PBEsol gives cubic cesium tin tribromide a computed smallest direct gap of 0.187 eV.
MACE-MPA-0+D3(BJ) (machine-learned potential) predicts that Cd₂SSe [P3m1] (uniaxial strain ∥ [0001]: +1%) has an energy relative to the unstrained cell of 0.518 meV/atom and a uniaxial stress, positive in tension of 0.619 GPa.
rVV10 gives AlTi₃B [Pm-3m] (in the unit cell of Ti₃AlC) a density of states within about 0.2 eV of the Fermi level of 0.569 states/eV per atom.
When MgCr2O4 (Fd-3m) is measured, the band gap is 3.1 eV (nanostructure). PBE gives MgCr₂O₄ (magnesium chromite) [Cmc2₁] a computed smallest direct gap of 1.651 eV.
PBEsol gives PdCo₂Ru₂Si₁₀ [R3m] a volume of 14.0 Å³/atom.
PBE gives TiNbSiGe [Pmmm] a lattice constant a of 3.639 Å, a lattice constant b of 3.800 Å, a lattice constant c of 4.625 Å, a density of 6.269 g/cm³, a mean distance to the nearest neighbour of 2.631 Å and a shortest distance from Ti to its first shell of neighbours of 2.631 Å.
PET-MAD-S 1.6 (machine-learned potential) predicts that WMo2N3 [P-3m1] has a shear modulus (Hill average) of 176.7 GPa, a Young's modulus (Hill average) of 444.9 GPa, an energy relative to the P-6m2 order of -3.530 meV/atom, a Poisson's ratio (Hill average) of 0.259, a longitudinal speed of sound in a polycrystal of 6.850 km/s and a transverse speed of sound in a polycrystal of 3.906 km/s.
r2SCAN predicts that cubic lead titanium oxide [Pm-3m] (optimization started from an orthorhombic Pmmm cell) has an energy relative to the P4mm structure of 30.97 meV/atom.
MACE-MPA-0 (machine-learned potential) predicts that WTa₆B₇ [C2/m] has a bulk modulus of 335 GPa.
LAK predicts that CrFePtNi [P4mm] (on the lattice of MoFePtNi) has a computed band gap of 0.00 eV.
PBE+U gives Co₆K₂O₇ [Pnnm] a volume of 13.5 Å³/atom.
PET-OMAD-S (machine-learned potential) gives NbTaCN [P3m1] (uniaxial strain ∥ [1-100]: -0.5%) an energy relative to the unstrained cell of 0.272 meV/atom and a uniaxial stress, positive in tension of -1.827 GPa.
PBE predicts that ScTaO₄ (scandium orthotantalate) [P-4m2] has a volume of 10.7 Å³/atom.
vdW-DF-cx predicts that TaHfC₂ [R-3m] has a formation energy of -0.96 eV/atom.
PBEsol predicts that orthorhombic LaScO3 [Pnma] has a mean electron effective mass of 1.23 m_e.
r2SCAN gives AuCaAs [P6₃/mmc] (+2% isotropic strain within the (10-10) plane) a lowest optical phonon at the zone centre (negative if imaginary) of 31.70 cm⁻¹.